optB86b-vdW predicts that CdI2-type MgI2 [P-3m1] has a volume per atom of 34 A^3/atom. Experiment gives it a volume of 34.18 Å³/atom (150 K, diffraction).

DFT-PBEsol predicts that B1 LaSb has a volume per atom of 34 A^3/atom. As measured, it has a volume of 34.35 Å³/atom (diffraction).

vdW-DF-cx gives scheelite-type BaMoO4 [I41/a] a volume per atom of 16 A^3/atom. As measured, it has a volume of 16.67 Å³/atom (298 K, diffraction).

revPBE+D3 predicts that AgAuTe4 [P2/c] has a volume per atom of 26 A^3/atom. In the lab, it shows a volume of 27.81 Å³/atom (diffraction).